Calculated properties

ordered PtS1.5Se0.5 [No. 12] | HSE06+D3 | calculated minimum direct energy gap 1.924 eV
ordered Sn0.5Si2.5Ge2C [No. 1] | v2-sregTM | density of electronic states g(E) within roughly 0.4 eV on either side of the Fermi level 0.216 states/eV per atom
Hf6Sn2Zn, slab cut parallel to the (10-10) plane, about 13 Å thick (on the ordered crystal's own axes), with Pb for the outermost Sn | DFT-r2SCAN | E_vac − E_F 4.06 eV
(001)-oriented Ag2Pd surface [No. 139], 11.8 Å film | DFT-HSE06 | calculated band gap E_g 0.00 eV
LaCu2F6 [C2/m], (110) surface, 3.7 Å film | WC | largest single-site spin moment (m_max) 0.391 Bohr magnetons
Al3CoCuNi [No. 99], Fe_Ni defect, 1 in 4 | DFT-r2SCAN | density of electronic states g(E) within roughly 0.4 eV on either side of the Fermi level 0.311 states/eV per atom | electron spin polarization in an energy window around E_F 8.66 %
ordered GeTe0.75Se0.25 [No. 221] | rev-vdW-DF2 | formation enthalpy -0.10 eV atom⁻¹
BiCuS2 [No. 43] | DFT-HSE06 | average volume per atom 22.3 Å³/atom; vs experimental value: BiCuS2 (Pnma): volume = 21.81 Å³/atom (diffraction)
IScTe, two-dimensional structure | MS0 | VBM depth below vacuum 5.48 eV
Li4Ca3Si2N6 [C2/m], neutral N interstitial, 30-atom cell, from the pure elements | AM05 (remark: doubtful: it includes the strain energy of another functional's geometry) | E_f 2.12 eV
BiIn2Sb3 [No. 187] | DFT (LDA) (remark: doubtful: it includes the strain energy of another functional's geometry) | mixing energy relative to InBi2 and InSb2 in the P6/mmm structure 3.778 meV atom⁻¹
CrW [No. 221] | DFT-r2SCAN | density of electronic states g(E) within roughly 0.2 eV on either side of the Fermi level 0.508 states/eV per atom | average Fermi velocity 4.682 10⁵ m/s